First-principles data

crystal; symmetry; case; theory; remark; result; observed
Sc2InAlN4; P3m1; at 4 GPa; HSE06; doubtful: the cell's symmetry or starting geometry may have kept it from a lower structure; theoretical lowest direct band-gap energy E_dir 2.881 eV; -
Zn₂BaAs₂; P4/mmm; -; HSE06; -; theoretical band-gap energy 0.00 eV; Zn2BaAs2 (tetragonal ThCr2Si2-type (beta), I4/mmm): band gap 0.23 eV (ceramic, four-probe dc conductivity)
SiGeCl₄; Pmn2₁; under biaxial strain of +3% in the (100) plane; LDA; -; mean atomic volume 26.9 Å^3/atom; -
InZnLaSc; F4̄3m; -; HSE06; -; theoretical band-gap energy 0.00 eV; -